Relaxed structures from a DFT study of Co on As's site in As2Se3 (P21/c)

They can include metastable forms and reference structures, such as a clean host or a free molecule. Learned potentials proposed many of the starting structures, and made any amorphous part.

A periodic cell (As23CoSe36, charge -3, net moment 3 μB), relaxed in HSE06:
60
Lattice="0 9.9959 0 0.1042 0 12.0943 12.9675 0 0.0064" pbc="T T T"
As 3.748 6.767 0.139
As 8.14 6.813 0.116
As 12.316 6.787 0.109
Se 0.05 8.849 1.205
Se 4.417 8.791 1.205
Se 8.699 8.879 1.156
Se 1.966 2.049 1.586
Se 6.162 1.958 1.559
Se 10.642 1.695 1.746
Se 2.21 5.933 1.81
Se 6.606 5.924 1.794
Se 10.777 5.986 1.813
As 1.563 8.017 2.841
As 6.016 8.002 2.834
As 10.257 8.09 2.836
As 4.733 2.981 3.239
As 9.154 2.794 3.255
As 0.53 3.002 3.263
Se 0.061 0.912 4.332
Se 4.152 0.931 4.325
Se 8.38 0.785 4.369
Se 0.186 7.003 4.537
Se 8.895 7.046 4.539
Se 4.632 7.014 4.569
Se 10.637 3.637 4.929
Se 6.334 3.774 4.864
Se 2.117 3.865 4.876
As 6.873 1.748 5.985
As 2.631 1.859 6.031
As 11.454 1.653 6.061
As 6.004 8.199 6.196
As 1.499 8.303 6.171
As 10.354 8.274 6.155
Se 2.215 6.235 7.238
Se 10.737 6.176 7.218
Se 6.704 6.188 7.261
Se 8.363 2.931 7.485
Se 4.08 3.005 7.607
Se 12.657 2.997 7.558
Se 12.905 9.219 7.626
Se 8.778 9.123 7.825
Se 4.465 9.031 7.871
As 3.801 6.935 8.857
As 8.273 7.036 8.903
As 12.27 6.653 8.988
As 7.266 1.907 9.339
As 2.607 2.012 9.323
Co 11.468 2.533 9.67
Se 11.224 4.83 10.323
Se 9.422 1.347 10.426
Se 6.661 3.938 10.425
Se 2.203 4.109 10.379
Se 2.46 7.942 10.616
Se 6.832 8.01 10.612
Se 11.154 8.107 10.609
Se 0.118 1.2 10.905
Se 4.251 1.171 10.912
As 9.882 3.033 12.045
As 0.629 3.163 12.03
As 4.976 3.157 11.985

A periodic cell (As23CoSe36, charge +3, net moment 1 μB), relaxed in HSE06 with forces of up to 0.10 eV/Å left:
60
Lattice="0 9.9959 0 0.1042 0 12.0943 12.9675 0 0.0064" pbc="T T T"
As 9.133 3.56 0.07
As 3.816 6.786 0.157
As 8.072 6.821 0.167
As 12.597 6.522 0.313
Se 0.112 8.704 1.102
Se 1.624 2.022 1.245
Se 4.405 8.847 1.19
Se 8.857 8.809 1.198
Se 6.297 2.088 1.475
Se 10.57 2.181 1.501
Se 10.941 5.845 1.95
Se 2.339 5.97 1.906
Se 6.568 6.011 1.871
As 1.706 8.073 2.839
As 10.387 7.991 2.874
As 5.981 8.107 2.859
As 0.351 2.931 3.188
As 4.974 3.072 3.258
As 9.218 3.063 3.334
Se 12.85 0.767 4.17
Se 8.646 0.882 4.203
Se 4.507 0.938 4.271
Se 0.359 6.996 4.555
Se 8.986 6.999 4.601
Se 4.637 7.066 4.588
Se 2.071 3.661 4.745
Se 6.554 3.807 4.923
Se 10.816 3.635 5.074
As 11.245 1.4 5.817
As 2.836 1.692 5.865
As 7.092 1.672 5.871
As 1.762 8.141 6.176
As 10.423 8.126 6.209
As 6.011 8.254 6.207
Se 2.444 6.102 7.194
Se 11.036 6.083 7.279
Se 6.709 6.244 7.26
Se 4.187 2.917 7.493
Se 8.466 3.055 7.61
Se 12.392 2.717 7.863
Se 0.221 8.917 7.908
Se 4.487 9.036 7.923
Se 8.92 9.083 7.873
As 12.753 6.752 8.829
As 3.935 6.924 8.916
As 8.234 7.044 8.934
Co 10.303 2.426 9.141
As 2.862 1.898 9.239
As 6.985 2.093 9.315
Se 12.404 1.422 9.819
Se 2.104 3.989 10.174
Se 6.423 4.168 10.306
Se 10.589 4.463 10.407
Se 2.483 7.891 10.611
Se 6.851 8.07 10.645
Se 11.234 7.436 10.66
Se 8.893 1.507 10.809
Se 4.397 1.201 10.935
As 0.451 3.222 11.71
As 4.939 3.267 12.011

A periodic cell (As23CoSe36), relaxed in HSE06:
60
Lattice="0 9.9959 0 0.1042 0 12.0943 12.9675 0 0.0064" pbc="T T T"
As 3.772 6.76 0.146
As 8.124 6.766 0.141
As 12.466 6.774 0.155
Se 0.105 8.854 1.131
Se 4.441 8.803 1.169
Se 8.775 8.814 1.154
Se 1.76 2.011 1.434
Se 6.25 1.996 1.484
Se 10.63 2.086 1.56
Se 6.602 5.952 1.841
Se 2.235 5.993 1.853
Se 10.937 5.967 1.86
As 5.998 8.044 2.839
As 1.656 8.108 2.825
As 10.344 8.077 2.831
As 0.485 3.028 3.229
As 4.843 2.987 3.211
As 9.161 3.052 3.237
Se 4.271 0.901 4.247
Se 8.533 0.929 4.167
Se 12.894 0.949 4.29
Se 0.291 7.074 4.548
Se 4.623 7.032 4.563
Se 8.978 7.057 4.561
Se 2.151 3.791 4.809
Se 6.383 3.784 4.878
Se 10.659 3.772 4.965
As 7.057 1.73 5.89
As 2.72 1.77 5.915
As 11.326 1.726 5.993
As 1.681 8.229 6.187
As 6.014 8.202 6.185
As 10.381 8.213 6.184
Se 2.335 6.174 7.205
Se 6.696 6.174 7.231
Se 11.011 6.17 7.229
Se 8.508 2.919 7.501
Se 4.108 2.911 7.561
Se 12.6 2.853 7.698
Se 0.183 9.033 7.909
Se 4.506 9.015 7.893
Se 8.828 9.05 7.864
As 3.886 6.92 8.883
As 12.575 6.922 8.898
As 8.253 6.958 8.892
As 7.262 1.88 9.277
As 2.685 1.958 9.284
Co 11.062 2.165 9.284
Se 6.621 3.942 10.284
Se 2.126 4.055 10.286
Se 10.829 4.157 10.31
Se 9.263 1.299 10.61
Se 2.513 7.943 10.602
Se 6.856 7.949 10.611
Se 11.172 7.911 10.612
Se 12.59 1.345 10.79
Se 4.289 1.166 10.905
As 5.002 3.178 11.94
As 0.499 3.259 11.913
As 9.4 3.282 12.012

A periodic cell (As23CoSe36), relaxed in HSE06 with forces of up to 0.13 eV/Å left:
60
Lattice="0 9.9959 0 0.1042 0 12.0943 12.9675 0 0.0064" pbc="T T T"
As 3.774 6.755 0.143
As 8.124 6.76 0.132
As 12.462 6.778 0.153
Se 0.112 8.859 1.128
Se 4.442 8.797 1.169
Se 8.773 8.802 1.158
Se 1.791 2.018 1.456
Se 6.25 1.988 1.484
Se 10.629 2.083 1.55
Se 2.236 5.985 1.85
Se 6.606 5.953 1.839
Se 10.929 5.977 1.857
As 5.999 8.041 2.841
As 1.659 8.102 2.823
As 10.351 8.088 2.837
As 0.493 3.033 3.233
As 4.838 2.984 3.208
As 9.163 3.051 3.229
Se 4.257 0.9 4.243
Se 8.537 0.931 4.168
Se 12.889 0.945 4.266
Se 0.292 7.07 4.547
Se 4.623 7.027 4.563
Se 8.98 7.056 4.559
Se 2.147 3.801 4.823
Se 6.38 3.784 4.876
Se 10.662 3.769 4.96
As 7.05 1.729 5.886
As 2.712 1.772 5.918
As 11.326 1.712 5.976
As 1.683 8.233 6.181
As 6.015 8.203 6.182
As 10.379 8.216 6.183
Se 2.326 6.179 7.21
Se 6.695 6.174 7.23
Se 11.012 6.175 7.232
Se 8.492 2.917 7.5
Se 4.103 2.913 7.566
Se 12.606 2.838 7.671
Se 0.185 9.039 7.904
Se 4.504 9.009 7.891
Se 8.825 9.055 7.864
As 3.887 6.916 8.884
As 12.573 6.933 8.901
As 8.253 6.96 8.889
As 7.235 1.878 9.272
As 2.683 1.956 9.287
Co 11.067 2.144 9.279
Se 6.604 3.946 10.281
Se 2.133 4.059 10.285
Se 10.84 4.193 10.354
Se 9.224 1.297 10.612
Se 2.514 7.944 10.601
Se 11.177 7.934 10.614
Se 6.853 7.952 10.606
Se 12.65 1.325 10.825
Se 4.282 1.164 10.911
As 5 3.177 11.943
As 0.531 3.255 11.931
As 9.388 3.287 12.009

A periodic cell (As23CoSe36, net moment 4 μB), relaxed in HSE06:
60
Lattice="0 9.9959 0 0.1042 0 12.0943 12.9675 0 0.0064" pbc="T T T"
As 8.1 6.79 0.141
As 12.388 6.799 0.14
As 3.746 6.749 0.15
Se 0.079 8.847 1.171
Se 4.395 8.792 1.183
Se 8.714 8.852 1.155
Se 1.932 2.017 1.516
Se 6.228 1.967 1.491
Se 10.644 2.008 1.538
Se 2.198 5.958 1.84
Se 6.577 5.951 1.835
Se 10.863 6.004 1.85
As 5.962 8.035 2.845
As 1.631 8.063 2.842
As 10.285 8.107 2.832
As 0.552 3.025 3.23
As 4.808 3.003 3.176
As 9.177 3 3.195
Se 4.24 0.918 4.221
Se 8.52 0.901 4.157
Se 12.927 0.926 4.233
Se 0.253 7.043 4.562
Se 4.586 7.012 4.563
Se 8.93 7.048 4.553
Se 6.386 3.788 4.822
Se 10.681 3.747 4.911
Se 2.148 3.808 4.86
As 7.013 1.737 5.85
As 11.326 1.677 5.905
As 2.747 1.78 5.938
As 1.647 8.209 6.19
As 5.973 8.19 6.183
As 10.324 8.202 6.179
Se 2.277 6.167 7.243
Se 6.647 6.165 7.237
Se 10.951 6.174 7.256
Se 8.458 2.93 7.42
Se 4.172 2.942 7.545
Se 12.671 2.77 7.552
Se 8.763 9.046 7.845
Se 4.461 9.012 7.887
Se 0.139 9.05 7.89
As 3.85 6.924 8.897
As 8.202 6.963 8.898
As 12.508 6.971 8.916
As 7.288 1.879 9.226
As 2.775 1.957 9.263
Co 11.312 2.367 9.471
Se 6.672 3.932 10.282
Se 2.192 4.037 10.306
Se 9.293 1.256 10.521
Se 10.802 4.41 10.572
Se 2.484 7.948 10.619
Se 6.808 7.959 10.615
Se 11.154 8.044 10.621
Se 12.943 1.246 10.818
Se 4.347 1.154 10.893
As 5.04 3.174 11.922
As 0.646 3.208 11.988
As 9.371 3.185 12.011

A periodic cell (As23CoSe36, net moment 2 μB), relaxed in HSE06:
60
Lattice="0 9.9959 0 0.1042 0 12.0943 12.9675 0 0.0064" pbc="T T T"
As 3.75 6.752 0.148
As 12.364 6.804 0.129
As 8.105 6.794 0.15
Se 4.401 8.793 1.183
Se 0.052 8.858 1.162
Se 8.714 8.86 1.16
Se 1.906 2.007 1.49
Se 6.245 1.991 1.492
Se 10.643 2.011 1.53
Se 6.58 5.946 1.839
Se 2.192 5.966 1.83
Se 10.856 6 1.847
As 5.966 8.031 2.844
As 1.626 8.074 2.822
As 10.285 8.107 2.83
As 0.532 3.005 3.221
As 4.821 3.002 3.185
As 9.21 2.996 3.211
Se 4.255 0.909 4.217
Se 8.535 0.904 4.163
Se 12.932 0.901 4.233
Se 0.255 7.051 4.548
Se 4.589 7.014 4.565
Se 8.936 7.038 4.553
Se 6.389 3.796 4.824
Se 2.127 3.795 4.851
Se 10.707 3.721 4.951
As 11.344 1.626 5.931
As 7.026 1.749 5.853
As 2.758 1.772 5.926
As 1.655 8.209 6.178
As 5.981 8.191 6.182
As 10.323 8.194 6.179
Se 2.279 6.167 7.234
Se 6.651 6.166 7.238
Se 10.95 6.169 7.265
Se 8.45 2.944 7.43
Se 4.18 2.948 7.522
Se 12.672 2.708 7.605
Se 8.769 9.045 7.849
Se 0.145 9.045 7.877
Se 4.465 9.01 7.884
As 3.851 6.922 8.891
As 8.208 6.962 8.9
As 12.505 6.975 8.923
As 7.258 1.899 9.225
As 2.789 1.955 9.25
Co 11.297 2.377 9.556
Se 6.645 3.946 10.288
Se 2.219 4.048 10.274
Se 9.236 1.258 10.538
Se 10.765 4.445 10.576
Se 2.489 7.946 10.614
Se 6.81 7.952 10.618
Se 11.146 8.06 10.612
Se 12.987 1.236 10.789
Se 4.349 1.161 10.901
As 0.653 3.222 11.947
As 5.026 3.185 11.937
As 9.347 3.199 12.001

A periodic cell (As23CoSe36, charge +2, net moment 4 μB), relaxed in HSE06:
60
Lattice="0 9.9959 0 0.1042 0 12.0943 12.9675 0 0.0064" pbc="T T T"
As 3.784 6.808 0.107
As 8.117 6.818 0.12
As 12.403 6.806 0.12
Se 0.068 8.782 1.244
Se 4.403 8.843 1.168
Se 8.792 8.837 1.177
Se 6.311 2.143 1.425
Se 2.034 1.814 1.555
Se 10.578 2.049 1.566
Se 2.268 5.936 1.791
Se 10.897 5.924 1.817
Se 6.578 5.986 1.804
As 1.692 8.007 2.841
As 10.345 8.023 2.836
As 5.977 8.071 2.816
As 0.502 2.869 3.148
As 4.957 3.122 3.197
As 9.138 3.093 3.231
Se 12.899 0.742 4.086
Se 8.426 0.951 4.055
Se 4.472 0.998 4.231
Se 0.313 7 4.567
Se 8.964 7.019 4.572
Se 4.622 7.052 4.553
Se 2.077 3.714 4.766
Se 6.495 3.883 4.883
Se 10.756 3.619 4.962
As 11.192 1.374 5.646
As 7.011 1.747 5.823
As 2.819 1.733 5.863
As 1.713 8.226 6.122
As 10.381 8.156 6.179
As 5.993 8.259 6.164
Se 2.342 6.213 7.2
Se 6.664 6.251 7.245
Se 11.029 6.155 7.291
Se 12.504 2.008 7.542
Se 4.127 2.956 7.508
Se 8.458 3.075 7.502
Se 8.858 9.082 7.829
Se 0.266 9.066 7.925
Se 4.471 9.101 7.854
Co 10.476 2.375 8.841
As 3.898 7.006 8.87
As 8.216 7.033 8.908
As 12.535 6.995 8.954
As 2.725 2.024 9.267
As 7.131 2.043 9.268
Se 2.086 4.241 9.971
Se 6.628 4.131 10.276
Se 11.27 4.096 10.462
Se 9.097 1.312 10.618
Se 2.502 8.002 10.589
Se 6.843 8.043 10.62
Se 11.167 8.073 10.629
Se 4.353 1.336 10.897
As 0.481 3.796 11.686
Se 0.666 1.437 11.855
As 5.026 3.366 11.937
As 9.504 3.285 11.996

A periodic cell (As23CoSe36, charge +2), relaxed in HSE06 with forces of up to 0.14 eV/Å left:
60
Lattice="0 9.9959 0 0.1042 0 12.0943 12.9675 0 0.0064" pbc="T T T"
As 9.118 3.408 0.047
As 3.787 6.774 0.141
As 12.457 6.72 0.158
As 8.103 6.82 0.151
Se 0.117 8.779 1.144
Se 1.618 2.047 1.223
Se 4.402 8.812 1.203
Se 8.803 8.833 1.199
Se 6.312 2.017 1.515
Se 10.613 2.14 1.528
Se 2.264 5.935 1.835
Se 10.906 5.895 1.842
Se 6.587 5.963 1.838
As 1.674 8.024 2.836
As 10.351 7.997 2.849
As 5.981 8.044 2.854
As 0.396 2.957 3.184
As 5.021 3.018 3.308
As 9.297 3.051 3.355
Se 12.935 0.806 4.215
Se 4.47 0.905 4.304
Se 8.711 0.904 4.273
Se 0.306 6.98 4.548
Se 4.648 7.005 4.592
Se 8.976 6.979 4.578
Se 2.121 3.688 4.73
Se 6.608 3.773 4.957
Se 10.865 3.632 5.114
As 11.357 1.421 5.894
As 2.84 1.72 5.888
As 7.208 1.695 5.979
As 1.728 8.133 6.152
As 10.386 8.137 6.184
As 6.019 8.214 6.198
Se 2.379 6.109 7.216
Se 10.989 6.135 7.31
Se 6.722 6.216 7.279
Se 4.208 2.933 7.516
Se 8.529 3.061 7.718
Se 0.216 8.986 7.844
Se 8.884 9.105 7.848
Se 12.389 2.828 7.903
Se 4.484 9.031 7.888
As 3.904 6.935 8.893
As 12.6 6.927 8.92
As 8.262 7.048 8.934
Co 10.397 2.307 9.147
As 2.88 1.919 9.257
As 7.024 2.04 9.352
Se 12.439 1.55 9.897
Se 2.177 4.015 10.22
Se 10.47 4.269 10.321
Se 6.47 4.109 10.375
Se 2.499 7.933 10.604
Se 11.211 7.932 10.633
Se 6.85 8.043 10.636
Se 8.961 1.406 10.742
Se 4.4 1.176 10.953
As 0.454 3.32 11.716
As 4.958 3.215 12.061

A periodic cell (As23CoSe36, charge +2), relaxed in HSE06:
60
Lattice="0 9.9959 0 0.1042 0 12.0943 12.9675 0 0.0064" pbc="T T T"
As 9.082 3.418 0.077
As 3.786 6.766 0.134
As 8.108 6.83 0.148
As 12.456 6.723 0.154
Se 0.118 8.781 1.135
Se 1.627 2.02 1.233
Se 4.405 8.802 1.203
Se 8.804 8.839 1.201
Se 6.308 2.003 1.52
Se 10.601 2.148 1.525
Se 2.258 5.931 1.822
Se 10.908 5.902 1.843
Se 6.598 5.961 1.833
As 1.678 8.019 2.828
As 10.357 8.003 2.849
As 5.99 8.039 2.85
As 0.405 2.967 3.176
As 4.998 3.013 3.3
As 9.287 3.052 3.37
Se 12.927 0.817 4.197
Se 4.436 0.897 4.283
Se 8.716 0.893 4.276
Se 0.309 6.972 4.539
Se 4.657 6.995 4.585
Se 8.984 6.979 4.58
Se 2.116 3.692 4.741
Se 6.589 3.761 4.952
Se 10.881 3.647 5.105
As 11.347 1.428 5.884
As 2.822 1.715 5.887
As 7.191 1.681 5.974
As 1.732 8.129 6.138
As 10.393 8.136 6.185
As 6.02 8.211 6.19
Se 2.375 6.109 7.212
Se 10.998 6.138 7.315
Se 6.727 6.218 7.277
Se 4.203 2.922 7.508
Se 8.518 3.017 7.699
Se 0.226 8.998 7.832
Se 12.393 2.803 7.917
Se 4.485 9.025 7.882
Se 8.89 9.104 7.856
As 3.904 6.929 8.889
As 12.609 6.942 8.919
As 8.257 7.051 8.936
Co 10.396 2.318 9.153
As 2.875 1.926 9.262
As 6.988 2.035 9.339
Se 12.473 1.545 9.927
Se 2.2 4.027 10.226
Se 6.461 4.108 10.361
Se 10.506 4.314 10.418
Se 2.507 7.939 10.599
Se 11.218 7.949 10.629
Se 6.855 8.06 10.638
Se 8.933 1.42 10.751
Se 4.398 1.17 10.95
As 0.487 3.327 11.731
As 4.965 3.208 12.062

A periodic cell (As23CoSe36, charge +1, net moment 3 μB), relaxed in HSE06:
60
Lattice="0 9.9959 0 0.1042 0 12.0943 12.9675 0 0.0064" pbc="T T T"
As 3.757 6.766 0.148
As 8.088 6.783 0.142
As 12.431 6.808 0.144
Se 4.414 8.802 1.187
Se 8.722 8.836 1.164
Se 0.065 8.866 1.173
Se 1.852 2.014 1.502
Se 6.237 2.001 1.49
Se 10.652 2.088 1.529
Se 6.569 5.94 1.833
Se 2.199 5.981 1.836
Se 10.901 5.977 1.836
As 5.973 8.027 2.848
As 1.659 8.091 2.834
As 10.298 8.073 2.83
As 0.486 3.04 3.247
As 4.829 3.008 3.207
As 9.174 3.02 3.229
Se 4.247 0.914 4.226
Se 8.571 0.901 4.178
Se 12.886 0.947 4.269
Se 0.282 7.059 4.55
Se 4.592 7.007 4.565
Se 8.949 7.034 4.562
Se 2.12 3.801 4.855
Se 6.406 3.775 4.859
Se 10.666 3.779 4.944
As 7.053 1.713 5.872
As 2.717 1.755 5.917
As 11.346 1.732 5.992
As 1.681 8.215 6.181
As 5.988 8.188 6.176
As 10.339 8.218 6.175
Se 2.287 6.17 7.246
Se 6.66 6.166 7.244
Se 10.985 6.189 7.24
Se 4.135 2.9 7.548
Se 8.482 2.922 7.467
Se 12.68 2.924 7.585
Se 8.779 9.066 7.843
Se 4.481 9.018 7.883
Se 0.154 9.067 7.877
As 3.867 6.935 8.895
As 8.219 6.98 8.892
As 12.548 6.973 8.896
As 2.76 1.921 9.283
As 7.285 1.881 9.266
Co 11.282 2.241 9.414
Se 6.663 3.939 10.3
Se 2.105 3.993 10.305
Se 10.675 4.333 10.341
Se 9.292 1.279 10.595
Se 2.5 7.964 10.613
Se 6.819 7.968 10.612
Se 11.158 7.993 10.614
Se 12.957 1.096 10.698
Se 4.343 1.16 10.914
As 0.563 3.116 11.946
As 5.021 3.196 11.938
As 9.353 3.27 12.013

A periodic cell (As23CoSe36, charge +1, net moment 1 μB), relaxed in HSE06 with forces of up to 0.11 eV/Å left:
60
Lattice="0 9.9959 0 0.1042 0 12.0943 12.9675 0 0.0064" pbc="T T T"
As 3.752 6.761 0.143
As 8.072 6.792 0.149
As 12.485 6.759 0.194
Se 0.064 8.866 1.149
Se 4.405 8.807 1.172
Se 8.73 8.845 1.152
Se 1.873 1.995 1.502
Se 6.248 1.991 1.482
Se 10.613 2.089 1.544
Se 6.562 5.95 1.842
Se 2.212 5.985 1.851
Se 10.915 5.976 1.87
As 5.958 8.041 2.843
As 1.65 8.103 2.823
As 10.306 8.091 2.821
As 0.513 3.015 3.247
As 4.832 3.019 3.175
As 9.18 3.025 3.266
Se 4.26 0.926 4.201
Se 8.537 0.906 4.174
Se 12.897 0.914 4.263
Se 0.282 7.071 4.542
Se 4.576 7.023 4.556
Se 8.956 7.039 4.555
Se 6.387 3.798 4.835
Se 2.131 3.789 4.857
Se 10.698 3.744 4.988
As 11.298 1.636 5.945
As 7.005 1.735 5.854
As 2.776 1.764 5.927
As 1.675 8.227 6.177
As 5.975 8.199 6.169
As 10.356 8.191 6.177
Se 2.308 6.173 7.212
Se 6.645 6.172 7.223
Se 11.001 6.161 7.253
Se 8.433 2.956 7.425
Se 4.196 2.934 7.531
Se 12.645 2.739 7.635
Se 8.796 9.044 7.842
Se 0.158 9.049 7.892
Se 4.471 9.018 7.882
As 3.865 6.927 8.887
As 12.615 6.921 8.87
As 8.19 6.974 8.887
As 2.805 1.934 9.246
As 7.223 1.942 9.225
Co 11.281 2.332 9.536
Se 2.206 4.009 10.295
Se 6.625 3.987 10.291
Se 10.606 4.41 10.429
Se 9.251 1.373 10.549
Se 11.152 7.806 10.609
Se 2.489 7.951 10.604
Se 6.809 7.975 10.613
Se 12.948 1.183 10.741
Se 4.369 1.153 10.891
As 0.633 3.164 11.938
As 5.011 3.18 11.939
As 9.293 3.28 12.075

A periodic cell (As23CoSe36, charge +1, net moment 5 μB), relaxed in HSE06:
60
Lattice="0 9.9959 0 0.1042 0 12.0943 12.9675 0 0.0064" pbc="T T T"
As 12.403 6.816 0.138
As 3.75 6.765 0.157
As 8.1 6.796 0.151
Se 4.403 8.796 1.207
Se 8.72 8.842 1.187
Se 0.074 8.858 1.185
Se 1.933 2.026 1.505
Se 6.236 2.01 1.488
Se 10.635 2.079 1.521
Se 6.579 5.948 1.841
Se 2.192 5.964 1.834
Se 10.88 5.991 1.837
As 1.641 8.069 2.84
As 10.298 8.08 2.845
As 5.968 8.023 2.865
As 0.52 3.041 3.203
As 4.832 3.025 3.201
As 9.192 3.029 3.218
Se 8.551 0.907 4.134
Se 4.234 0.926 4.209
Se 12.912 0.909 4.158
Se 4.588 7.002 4.579
Se 8.949 7.013 4.57
Se 0.267 7.056 4.569
Se 2.096 3.814 4.853
Se 6.411 3.774 4.859
Se 10.701 3.734 4.962
As 11.288 1.578 5.815
As 7.063 1.713 5.86
As 2.7 1.764 5.883
As 1.684 8.207 6.181
As 5.98 8.182 6.192
As 10.337 8.175 6.186
Se 2.284 6.177 7.262
Se 6.642 6.164 7.265
Se 10.989 6.174 7.306
Se 8.493 2.909 7.446
Se 12.626 2.648 7.527
Se 4.101 2.881 7.534
Se 4.468 9.021 7.892
Se 8.787 9.038 7.853
Se 0.157 9.092 7.862
As 3.866 6.941 8.913
As 8.201 6.967 8.919
As 12.538 7.032 8.944
As 7.269 1.883 9.235
As 2.733 1.978 9.325
Co 11.197 2.293 9.43
Se 6.643 3.944 10.267
Se 2.123 4.068 10.312
Se 10.834 4.393 10.458
Se 9.235 1.283 10.607
Se 2.5 7.977 10.627
Se 6.811 7.975 10.629
Se 11.159 8.078 10.638
Se 0.124 1.17 10.653
Se 4.307 1.171 10.937
As 5.027 3.213 11.933
As 0.624 3.142 11.976
As 9.381 3.292 11.982

A periodic cell (As23CoSe36, charge +1, net moment 1 μB), relaxed in HSE06:
60
Lattice="0 9.9959 0 0.1042 0 12.0943 12.9675 0 0.0064" pbc="T T T"
As 8.097 6.791 0.147
As 12.39 6.81 0.13
As 3.763 6.769 0.151
Se 4.409 8.804 1.199
Se 8.724 8.837 1.184
Se 0.049 8.855 1.183
Se 1.938 2.05 1.518
Se 6.224 2.019 1.489
Se 10.632 2.057 1.521
Se 6.576 5.947 1.839
Se 2.199 5.971 1.826
Se 10.871 5.99 1.836
As 1.641 8.074 2.83
As 10.3 8.08 2.846
As 5.97 8.025 2.859
As 0.503 3.042 3.202
As 4.807 3.028 3.192
As 9.197 3.025 3.219
Se 8.531 0.915 4.141
Se 12.902 0.904 4.148
Se 4.209 0.933 4.204
Se 4.589 7.003 4.574
Se 8.945 7.016 4.572
Se 0.274 7.05 4.56
Se 2.07 3.809 4.865
Se 6.376 3.774 4.861
Se 10.714 3.719 4.957
As 11.292 1.565 5.829
As 7.035 1.714 5.863
As 2.675 1.756 5.882
As 1.689 8.198 6.176
As 5.98 8.178 6.192
As 10.339 8.168 6.191
Se 2.291 6.165 7.259
Se 6.645 6.159 7.263
Se 10.979 6.157 7.294
Se 8.465 2.916 7.426
Se 12.675 2.58 7.519
Se 4.09 2.879 7.517
Se 4.468 9.029 7.886
Se 8.788 9.036 7.851
Se 0.169 9.066 7.872
As 3.873 6.944 8.9
As 8.208 6.965 8.916
As 12.526 7 8.936
As 7.275 1.883 9.231
As 2.7 2.034 9.328
Co 11.348 2.304 9.535
Se 6.639 3.945 10.267
Se 2.148 4.132 10.31
Se 10.841 4.403 10.513
Se 9.262 1.28 10.559
Se 2.501 7.966 10.621
Se 6.815 7.974 10.625
Se 11.149 8.065 10.623
Se 0.15 1.205 10.721
Se 4.275 1.185 10.914
As 5.019 3.215 11.925
As 0.648 3.203 11.988
As 9.375 3.255 11.976

A periodic cell (As23CoSe36, charge +2, net moment 2 μB), relaxed in DD-RSH-CAM:
60
Lattice="0 9.9959 0 0.1042 0 12.0943 12.9675 0 0.0064" pbc="T T T"
As 3.803 6.812 0.103
As 8.124 6.821 0.116
As 12.409 6.82 0.105
Se 0.085 8.791 1.226
Se 4.435 8.845 1.162
Se 8.797 8.834 1.183
Se 6.291 2.16 1.444
Se 2.054 1.794 1.575
Se 10.549 2.074 1.569
Se 2.289 5.945 1.786
Se 10.913 5.94 1.807
Se 6.591 5.985 1.804
As 1.708 8.022 2.823
As 10.355 8.031 2.837
As 5.993 8.069 2.82
As 0.501 2.865 3.136
As 4.93 3.127 3.218
As 9.13 3.124 3.251
Se 12.875 0.725 4.036
Se 8.405 0.975 4.048
Se 4.422 0.994 4.216
Se 0.334 7.016 4.556
Se 8.985 7.013 4.572
Se 4.627 7.051 4.552
Se 2.027 3.7 4.795
Se 6.464 3.879 4.907
Se 10.766 3.609 4.978
As 11.171 1.339 5.599
As 7.014 1.748 5.841
As 2.795 1.715 5.868
As 1.744 8.238 6.1
As 10.394 8.158 6.172
As 5.998 8.262 6.158
Se 2.332 6.225 7.195
Se 6.688 6.261 7.243
Se 11.057 6.162 7.283
Se 12.518 1.895 7.513
Se 4.101 2.945 7.505
Se 8.458 3.039 7.505
Se 4.478 9.102 7.847
Se 8.872 9.099 7.817
Se 0.323 9.092 7.934
Co 10.499 2.212 8.877
As 3.901 7.007 8.861
As 8.236 7.048 8.904
As 12.539 7.019 8.947
As 2.708 2.03 9.279
As 7.091 2.046 9.274
Se 2.083 4.255 9.969
Se 6.59 4.143 10.265
Se 11.287 4.059 10.457
Se 2.523 8.01 10.586
Se 6.857 8.051 10.613
Se 11.167 8.09 10.622
Se 8.993 1.315 10.699
Se 4.343 1.336 10.901
As 0.487 3.825 11.698
Se 0.684 1.47 11.874
As 5.008 3.368 11.941
As 9.494 3.323 12.001

A periodic cell (As23CoSe36, charge +1, net moment 1 μB), relaxed in DD-RSH-CAM:
60
Lattice="0 9.9959 0 0.1042 0 12.0943 12.9675 0 0.0064" pbc="T T T"
As 12.367 6.81 0.13
As 3.748 6.772 0.165
As 8.088 6.78 0.162
Se 4.402 8.81 1.2
Se 8.702 8.832 1.196
Se 12.976 8.856 1.205
Se 6.232 2.005 1.476
Se 10.625 2.044 1.505
Se 1.977 2.053 1.503
Se 2.18 5.974 1.834
Se 10.856 5.982 1.839
Se 6.559 5.948 1.852
As 1.619 8.082 2.828
As 5.955 8.03 2.863
As 10.281 8.07 2.852
As 4.838 3.036 3.183
As 9.199 3.007 3.205
As 0.542 3.052 3.177
Se 8.541 0.903 4.146
Se 12.945 0.908 4.108
Se 4.23 0.945 4.196
Se 4.571 7.019 4.581
Se 8.932 7.003 4.58
Se 0.261 7.059 4.567
Se 2.092 3.835 4.849
Se 6.418 3.776 4.847
Se 10.722 3.712 4.934
As 11.336 1.563 5.783
As 7.06 1.722 5.871
As 2.698 1.783 5.871
As 1.675 8.211 6.181
As 5.972 8.192 6.191
As 10.321 8.158 6.198
Se 2.276 6.182 7.268
Se 6.617 6.172 7.269
Se 10.975 6.153 7.303
Se 8.495 2.92 7.443
Se 12.722 2.581 7.451
Se 4.106 2.901 7.513
Se 4.46 9.025 7.892
Se 8.775 9.025 7.864
Se 0.149 9.062 7.879
As 3.858 6.948 8.915
As 8.191 6.947 8.924
As 12.507 7 8.956
As 7.257 1.897 9.224
As 2.732 2.006 9.31
Co 11.297 2.264 9.497
Se 6.638 3.956 10.267
Se 2.144 4.1 10.286
Se 10.824 4.418 10.521
Se 9.176 1.265 10.622
Se 2.492 7.973 10.636
Se 6.804 7.96 10.635
Se 11.119 8.062 10.632
Se 0.21 1.137 10.729
Se 4.313 1.178 10.901
As 5.022 3.212 11.922
As 0.661 3.157 11.964
As 9.359 3.276 11.984
